Calculated properties

Measurements on W0.5Mo0.5S2 (alloy, P63/mmc) find an optical gap of 1.87 eV (1 layer, reflectance contrast at room temperature). HSE06@PBE predicts that a 2D sheet of monoclinic ordered W0.5Mo0.5S2 (Cm) (layer count 2) has a calculated band gap of 1.83 eV. revPBE gives the (0 0 1) facet of monoclinic CoNiSi2 (cobalt nickel silicide) (P21) (thickness t = 8.8 Å) a calculated band gap of 0.00 eV. PET-OMat-S (machine-learned potential) predicts that tetragonal Ta-Nb-Ru-Co compound TaNbRu3Co3 (P4mm) has a volume of 13.5 Å³ per atom. DFT-LDA predicts that triclinic In2AlGa2As5 (indium aluminum gallium arsenide) (P1) has an energy of formation of -0.32 eV per atom. PW91 gives the (0 1 0) facet of orthorhombic GaAl2P3 (gallium aluminum phosphide) (Imm2) (thickness t = 17.4 Å) an electron affinity of 4.37 eV. PET-OMAD-S (machine-learned potential) predicts that orthorhombic ordered Si1.5Ge0.5C (Imm2) (remark: without LO-TO splitting) has a top optical phonon of 753 cm⁻¹. GGA-PBE predicts that the (110) surface of Ti (Fm-3m) (22.9 Å film) has a density of states within about 0.2 eV of the Fermi level of 1.597 states/eV per atom. GGA-PBEsol gives phosphorus on a lattice site in cubic diamond (carbon) (1-in-32 replacement) a substitution energy of 5.97 eV.